Simulation summary

MnBaP (No. 129) / r2SCAN (remark: doubtful) / formation energy -0.77 eV/atom
B5N2P2As (I-4m2), -3% uniaxial strain along [001], other dimensions held / GFN1-xTB (tight binding) / theoretical smallest direct gap 2.316 eV
In2YNaCl6 (No. 146) / r2SCAN / theoretical smallest direct gap 4.059 eV
Sn2Cu (No. 225) / PBEsol / bulk modulus 75 GPa
CuYBaSe3 (No. 63) / optB88-vdW / theoretical smallest direct gap 1.283 eV
ScAgSe2 (No. 166) / optB88-vdW / theoretical band gap 0.79 eV
Al2BiSe (R-3m) / rev-vdW-DF2 / elastic constant C33 81.30 GPa / elastic constant C44 31.28 GPa / Poisson's ratio (Hill average) 0.303 / longitudinal speed of sound in a polycrystal 3.819 km/s / transverse speed of sound in a polycrystal 2.029 km/s / elastic Debye temperature 234.4 K
ZrSn2Se4Te2 (P3m1), +0.75% biaxial strain in the (0001) plane / r²SCAN+D3(BJ) / volume 28.2 Å³/atom
eta-Ti3N2 / PBEsol / formation energy -1.29 eV/atom
AuZrMgLi (No. 216) / PET-OMAD-S+D3(BJ) (machine-learned potential) / bulk modulus 101 GPa
ScCdAu4 (F-43m) / WC (remark: doubtful: it includes the strain energy of another functional's geometry) / formation energy -0.32 eV/atom
AlB4N3P2 (No. 8) / vdW-DF-cx / theoretical band gap 0.00 eV
Pd3Sn2S2 (R-3m) / r2SCAN / formation energy -0.45 eV/atom
cubic CaF2 / rMS-RPBEl / volume 14.5 Å³/atom [experiment: volume = 13.59 Å³/atom (298 K, diffraction)]
Pt3Pd3La4Sr2 (No. 139) / PBEsol / elastic constant C33 111.0 GPa / elastic constant C44 16.87 GPa / Poisson's ratio (Hill average) 0.353 / longitudinal speed of sound in a polycrystal 3.254 km/s / transverse speed of sound in a polycrystal 1.549 km/s / elastic Debye temperature 180.0 K
LiAgSc2Se3Te (P1) / PBEsol (remark: without LO-TO splitting) / highest zone-center phonon 314 cm-1
Zn2MgCdTe4 (No. 82) / PBEsol / elastic constant C13 36.56 GPa / elastic constant C33 56.90 GPa / elastic constant C44 23.63 GPa / Poisson's ratio (Hill average) 0.326 / longitudinal speed of sound in a polycrystal 3.570 km/s / transverse speed of sound in a polycrystal 1.814 km/s
Bi2P2Te4I3Br (No. 8) / LDA (remark: doubtful) / electron effective mass 0.23 m_e
MgSrBa2 (No. 123) / r2SCAN / density 3.067 g/cm³ / mean distance to the nearest neighbour 3.927 Å / lattice constant a 4.412 Å / lattice constant c 10.75 Å / mean distance from the Mg site to its 8 nearest neighbours 3.765 Å
Ga2RhRu (No. 123) / PBEsol / elastic constant C13 160.8 GPa / elastic constant C33 342.0 GPa / elastic constant C44 105.9 GPa / Drude plasma energy (mean over directions) 5.744 eV / Drude plasma energy (in the basal plane) 5.848 eV / Drude plasma energy (along c) 5.530 eV
SnCu2Te3 (No. 8) / PBEsol / volume 28.0 Å³/atom
NbTaHf2Ge2 (No. 71), +3% shear strain between [001] and [010] / HSEsol+SOC / theoretical band gap 0.00 eV
PdNb2 (No. 140), -2.4% biaxial strain in the (001) plane, other dimensions held / HSE06 (remark: without LO-TO splitting) / highest zone-center phonon 323 cm-1
AlGaNiPd (No. 99) / LDA / theoretical band gap 0.00 eV